First-principles data

With r²SCAN, we obtain for KCu2F6 in Ima2 a spin polarisation of a current along its best direction of 0.0 %, a largest altermagnetic splitting of 0.00 eV, a mean altermagnetic splitting of 0.000 eV and a lead of the best altermagnetic order over the best other of -7.1 meV per magnetic atom.

Calculations on LiSr2SiO4F in P21/m with r²SCAN yield a density of 4.30 g/cm³, an energy above competing phases of 5 meV/atom and a cohesive energy of 5.72 eV/atom.

Calculations on Si4ON4 in Pmm2 with r²SCAN yield a magnetic moment of 0.0 μB/atom.

With r²SCAN, we obtain for Cu2PtSe6 in Pnnm a magnetic moment of 0.0 μB/atom.

Calculations on Co3Fe2F15 in C2/c with r²SCAN+U yield a magnetic moment of 0.0 μB/atom.

With r²SCAN+U, we obtain for Cu3Mn5O12 in Im-3 a density of 5.91 g/cm³ and an energy above competing phases of 46 meV/atom.

With HSE06, we obtain for CaBi2Te4 in R-3m a calculated band gap of 1.4 eV.

Calculations on Re2B3 in P63/mmc with GGA-PBE yield a volume of 10 Å³/atom.

With r²SCAN, we obtain for InVI3 in R3c a calculated band gap of 1.8 eV.

With r²SCAN, harmonic, we obtain for CsPCl6 in R-3m a lowest optical phonon at Γ (negative if imaginary) by r2SCAN of -36 cm⁻¹, a highest phonon at Γ without the LO shift by r2SCAN of 410 cm⁻¹, a lowest phonon among the waves that double the cell (negative if imaginary) by r2SCAN of -15 cm⁻¹, a most imaginary phonon (negative, or 0 if there is none) by r2SCAN of -36 cm⁻¹ and a top of the phonon spectrum by r2SCAN of 463 cm⁻¹.

Calculations on Li4CoMn3O8 in C2/m with r²SCAN+U yield a density of 4.33 g/cm³ and an energy above competing phases of 43 meV/atom.

With GGA-PBE, we obtain for Li2CuMn3O8 in C2/m a magnetic moment of 0.0 μB/atom.

Calculations on SrEuNi4P4 in P4/mmm with r²SCAN yield a density of 6.30 g/cm³, an energy above competing phases of 2 meV/atom, a cohesive energy of 4.53 eV/atom and a states at Fermi level of 0.60 per eV per atom.

Calculations on RbKMn2F6 in Fm-3m with r²SCAN+U yield a magnetic moment of 0.0 μB/atom.

With r²SCAN+U, we obtain for Rb2Mn3F6 in R-3m a calculated band gap of 1.4 eV.

With BEEF-vdW, we obtain for KAu in P63/mmc a density of 5.31 g/cm³ and a states at Fermi level of 0.29 per eV per atom.

Calculations on Th3O4NH in P3m1 with r²SCAN yield a formation energy of -3.3 eV/atom.

Calculations on Fe3NiB2 in Fmm2 with r²SCAN yield a volume of 9 Å³/atom.

With r²SCAN+rVV10, we obtain for Na2AgF6 in P21/c a density of 3.62 g/cm³, an energy above competing phases of 3 meV/atom and a cohesive energy of 3.14 eV/atom.

With r²SCAN, we obtain for V5Cr2C5 in C2/m a formation energy of -0.4 eV/atom.

With HSE06, we obtain for CsCoO2 in Pnma a band gap by HSE06 of 2.85 eV.

With r²SCAN+rVV10, we obtain for Mn2ScO4H in P2/c a magnetic moment of 0.0 μB/atom.

With r²SCAN+rVV10, we obtain for Tl3CuBrCl4 in C2/c (remark: the magnetic order is undecided) a magnetic moment of 0.1 μB/atom.

With r²SCAN, we obtain for Ni9Bi in P-3 a calculated band gap of 0.0 eV.

With GGA-PBE, we obtain for Yb2Pt in Fddd a density of 11.93 g/cm³, an energy above competing phases of 79 meV/atom, a cohesive energy of 3.78 eV/atom and a states at Fermi level of 0.94 per eV per atom.

With HSE06, we obtain for BaSr2Ag3P3 in P6322 a calculated least direct gap of 0.92 eV.

With r²SCAN, we obtain for SrCaRe2O6 in Pmn21 a formation energy of -2.3 eV/atom.

With r²SCAN, we obtain for PuNbO4 in C2/c a mean voltage with Li down to 0.05 V of 0.52 V, a capacity for Li down to 0.05 V of 535 mAh/g and a change of volume with Li down to 0.05 V of 76 %.

Calculations on Fe2P-type HfO2 with r²SCAN yield a volume of 10 Å³/atom. Experiment gives HfO2 (P21/c) a volume of 11.53 Å³/atom (diffraction).

Calculations on CdMnS2 in R3m with r²SCAN+rVV10 yield a formation energy of -0.9 eV/atom.

Calculations on BaCu2As2 in I4/mmm with r²SCAN yield a magnetic moment of 0.0 μB/atom.

With r²SCAN, we obtain for low-temperature 4H-SrMnO3 a magnetic moment of 0.0 μB/atom.